Within PET-OMAD-S+D3(BJ) (machine-learned potential), CuInSnS₄ (I4̄) (remark: without LO-TO splitting) is found to have an ω_max(Γ) of 341 cm^-1. Measurements on CuInSnS4 (alloy, Fd-3m) find a highest zone-centre phonon of 353 cm⁻¹ (Raman).
Within r2SCAN meta-GGA, AuCu5Sn2 (I4/mmm) (on the lattice of AuCu5Ga2) is found to have a nearest-neighbor distance averaged over all atoms of 2.626 Å and an average distance from the Sn site to its 12 nearest neighbors of 2.645 Å.
Lu₂PdAg (P4/mmm) was studied in r2SCAN meta-GGA (remark: doubtful), where its lowest ω_opt(Γ) (< 0 if imaginary) equals 67.90 cm^-1.
CsSnGaF₆ (P1) ([001] axis strained uniaxially by -1.2%) was studied in HSE06 hybrid DFT (remark: doubtful: this method may have relaxed the cell to another structure than the given one), where its calculated band gap E_g equals 5.57 eV.